{"compound": "MoZr2N3", "space_group": "P-3m1", "method": "optB88-vdW", "calculated band gap E_g [eV]": 0.00}
{"compound": "InTe", "system": "freestanding sheet, biaxial in-plane strain ε = +1%", "method": "PBE0@PBE", "calculated min. direct gap [eV]": 2.438}
{"compound": "Pb2NiWO6", "space_group": "Fm-3m", "method": "r²SCAN", "volume per atom [Å^3/atom]": 12.5}
{"compound": "ScC2", "space_group": "P6/mmm", "system": "using the ScB2 cell parameters", "method": "PBEsol", "DOS within ~0.2 eV of E_F [states/eV per atom]": 0.516, "mean Fermi speed [10⁵ m/s]": 5.771, "Drude plasma energy ħω_p averaged over directions [eV]": 7.635, "Drude plasma frequency for light polarized in the basal plane [eV]": 8.430, "free-carrier plasma energy in the c direction [eV]": 5.724, "directionally averaged resistivity–mean free path product [10⁻¹⁶ Ω m²]": 5.724}
{"compound": "L12 Ni3Ge", "space_group": "Pm-3m", "system": "external pressure of 2 GPa", "method": "PBEsol", "mean Fermi speed [10⁵ m/s]": 1.637}
{"compound": "Ta5VN6", "space_group": "P-62m", "method": "PBEsol", "ΔE_f [eV per atom]": -1.34}
{"compound": "Ga4Sb3N", "space_group": "P-43m", "method": "PET-OMat-S (machine-learned potential)", "lowest zone-center optical phonon frequency (negative if imaginary) [cm-1]": 67.63}
{"compound": "rock-salt BaSe", "space_group": "Fm-3m", "method": "GW (G0W0 from LDA)", "calculated band gap E_g [eV]": 2.83, "lab value": "band gap 3.6 eV"}
{"compound": "CuZr", "space_group": "Cm", "system": "+0.5% biaxial strain in the (001) plane", "method": "PBEsol", "volume per atom [Å^3/atom]": 16.9}
{"compound": "In3O4", "space_group": "Fd-3m", "method": "MACE-MPA-0 (machine-learned potential)", "lowest zone-center optical phonon frequency (negative if imaginary) [cm-1]": 76.47}
{"compound": "PtFe5", "space_group": "Cmmm", "method": "PBE", "DOS within ~0.2 eV of E_F [states/eV per atom]": 0.613, "near-E_F spin polarization [%]": -48.10, "maximum atom-resolved spin moment [μB]": 2.813}
{"compound": "NbCo2Ga", "space_group": "P4/mmm", "method": "revPBE", "calculated band gap E_g [eV]": 0.00}
{"compound": "WTiNb2O8", "space_group": "Pm", "system": "ε_[001] = -1%, uniaxial", "method": "PBEsol", "cell length a [Å]": 4.868, "lattice parameter b [Å]": 2.871, "lattice constant c [Å]": 9.593, "ρ_calc [g/cc]": 6.758, "average nearest-neighbor distance ⟨d_NN⟩ [Å]": 1.979, "shortest W–neighbor distance in the first coordination shell [Å]": 1.951}
{"compound": "PbSrRu2O6", "space_group": "Fm-3m", "system": "using the BaSrRu2O6 cell parameters", "method": "PBEsol", "calculated band gap E_g [eV]": 0.00}
{"compound": "Al3As2Sb", "space_group": "Imm2", "system": "-1% uniaxial strain along [010]", "method": "MACE-MPA-0 (machine-learned potential)", "lowest zone-center optical phonon frequency (negative if imaginary) [cm-1]": 78.87}
{"compound": "MnWP2", "space_group": "P-6m2", "system": "at 3 GPa", "method": "LDA", "net magnetic moment μ [Bohr magnetons per atom]": 0.00}
{"compound": "Mn6CuAlC2", "space_group": "P4/mmm", "method": "PET-OMat-S (machine-learned potential)", "remark": "without LO-TO splitting", "highest Γ-point phonon frequency [cm-1]": 718}
{"compound": "Sr2SnTiO6", "space_group": "I4/m", "system": "biaxial ε_∥ = -1.5%, (100) plane", "method": "PBEsol", "lowest zone-center optical phonon frequency (negative if imaginary) [cm-1]": -79.12, "average electronic part of the relative permittivity": 4.949, "polarization-averaged long-wavelength refractive index": 2.224}
{"compound": "rock-salt EuO", "method": "PBE", "calculated band gap E_g [eV]": 0.00, "lab value": "band gap 1.1 eV (rocksalt)"}
{"compound": "Cu2AlGaO4", "space_group": "Imm2", "system": "+1% biaxial strain in the (001) plane", "method": "PBEsol", "remark": "doubtful", "m_h* (harmonic average over directions) [m_0]": 5.072}
{"compound": "cubic HgF2", "system": "external pressure of 2.5 GPa", "method": "PBE0@PBE", "calculated min. direct gap [eV]": 3.728}
{"compound": "GeYSbSe4", "space_group": "I-4m2", "method": "LDA", "volume per atom [Å^3/atom]": 25.1}
{"compound": "Cu2AlGaS4", "space_group": "I-4", "system": "-2% biaxial strain in the (001) plane", "method": "LDA", "m_h* (harmonic average over directions) [m_0]": 0.461}
{"compound": "Na4NCl", "space_group": "P-6m2", "method": "rev-vdW-DF2", "ΔE_f [eV per atom]": -0.34}
{"compound": "NaGeNO", "space_group": "Pca21", "system": "applied [001]–[010] shear of +4.5%", "method": "PET-MAD-S 1.6 (machine-learned potential)", "E(ε) − E(0) [meV per atom]": 3.550, "shear stress σ_s [GPa]": 1.963}
{"compound": "RuCoSi4", "space_group": "P4/mmm", "method": "PBE", "volume per atom [Å^3/atom]": 13.9}
{"compound": "BaSrGe2O6", "space_group": "P4/mmm", "method": "WC", "remark": "doubtful: it includes the strain energy of another functional's geometry", "ΔE_f [eV per atom]": -2.25}
{"compound": "NiCo2Se4", "space_group": "Fd-3m", "system": "using the NiCo2S4 cell parameters", "method": "PBE", "DOS within ~0.4 eV of E_F [states/eV per atom]": 0.330}
{"compound": "BiSbSe3", "system": "freestanding sheet", "method": "PBE", "remark": "doubtful: it includes the strain energy of another functional's geometry", "ΔE_f [eV per atom]": -0.30}
{"compound": "Li2NbOsO6", "space_group": "R-3", "method": "MACE-MPA-0 (machine-learned potential)", "volume per atom [Å^3/atom]": 10.8}
{"compound": "In2GaN3", "space_group": "I4/mmm", "method": "PBEsol0", "calculated band gap E_g [eV]": 1.88}
{"compound": "PbTiS3", "space_group": "Pm-3m", "system": "external pressure of 3 GPa", "method": "revPBE", "volume per atom [Å^3/atom]": 21.6}